First-principles data

Crystal	Space group	System	Functional	Remark	Atomic volume [Å^3/atom]	observed
FeB-type TiSi	-	-	DFT (PBE)	-	14.9	-
monoclinic IrPdCo2Ge4	Pm	-	DFT (PBE)	-	14.9	-
rhombohedral HgZnTe2	R3m	-	PET-OMat-S+D3(BJ) (machine-learned potential)	-	31.6	-
hexagonal WMoSe4	P-6m2	-	r²SCAN+rVV10	-	20.7	-
hexagonal SrAu5	P6/mmm	-	PET-OMat-S (machine-learned potential)	-	21.9	volume 21.10 Å³/atom (diffraction)
tetragonal SrCaNb2O6	P4/mmm	-	DFT (PBEsol)	-	12.8	-
InBP2	P-4m2	+3% biaxial strain in the (001) plane	DFT (PBEsol)	-	18.2	-
trigonal Sb2AlNP2	P3m1	-	DFT (PBEsol)	-	20.9	-
trigonal GaAlP2	P3m1	+1.6% uniaxial deformation along [0001]	revPBE	-	21.7	-
cubic InF3	Pm-3m	(001) biaxial strain, ε = -1.2%	r2SCAN meta-GGA	-	17.4	unstrained InF3 (R-3c): volume 15.19 Å³/atom (diffraction)
cubic Rb2AgYCl6	Fm-3m	-	DFT (PBEsol)	-	28.9	-
orthorhombic Hf3SiO8	Amm2	-	PET-OMat-S (machine-learned potential)	-	11.0	-
rhombohedral AuScSSe	R3m	-	DFT (PBE)	-	20.7	-
BaSrTi2O6	Amm2	+1% biaxial strain in the (001) plane	rigid-ion Morse (force field)	doubtful	12.6	-
Fe2Co2N	P4/mmm	at 7.5 GPa	SevenNet-l3i5 (machine-learned potential)	-	9.7	-
chalcopyrite CdSnP2	-	-	DFT (PBEsol)	-	25.1	-
hexagonal TiCuAs	P63/mmc	-	DFT (PBEsol)	-	14.6	-
wurtzite ZnS	P63mc	-	AM05	-	19.4	volume 19.81 Å³/atom (diffraction)
Pb2SiC	Pmm2	-	PET-MAD-S 1.6 (machine-learned potential)	-	24.4	-
orthorhombic PbSnSTe	Pmm2	(001) biaxial strain, ε = -0.5%	DFT-LDA	-	29.0	-
TiCo2NiSi2	Pmc21	+3% uniaxial strain along [100]	DFT (PBEsol)	-	11.5	-
tetragonal LuTaO4	I41md	-	SevenNet-0 (machine-learned potential)	-	12.9	LuTaO4 (P2/c): volume 11.92 Å³/atom (diffraction)
Cu3Mn	Pmmm	-1.5% biaxial strain in the (001) plane	PET-OMat-S (machine-learned potential)	doubtful: it relaxed to a cell whose proportions differ from the given one's by over 8%	12.2	-
cubic K2SiF6	Fm-3m	-	r2SCAN meta-GGA	-	14.4	volume 14.99 Å³/atom (diffraction)
ω-Ta	-	-	rev-vdW-DF2	-	18.3	Ta (P-421m): volume 18.34 Å³/atom (diffraction)
tetragonal NaYSn2O6	P4/mmm	-	SevenNet-l3i5 (machine-learned potential)	-	13.2	-
tetragonal Cd3SnS2Te2	P4/mmm	at 2 gigapascals	r2SCAN meta-GGA	-	24.7	-
orthorhombic Cs2Se3	Cmc21	-	DFT-LDA	-	33.2	volume 37.86 Å³/atom (diffraction)
AlInGa2Sb4	P-4m2	-1% biaxial strain in the (100) plane	PET-MAD-S 1.6 (machine-learned potential)	-	30.1	-
SiO2	I-4	+1.5% biaxial strain in the (110) plane	non-SCC DFTB (tight binding)	-	15.3	unstrained SiO2 (P3221): volume 12.56 Å³/atom (diffraction)
orthorhombic TiNb3O8	Immm	(001) biaxial strain, ε = -2%	DFT (PBEsol)	-	11.0	-
zinc-blende AlP	F-43m	+2.4% uniaxial deformation along [110]	PET-OMat-S+D3(BJ) (machine-learned potential)	-	20.5	-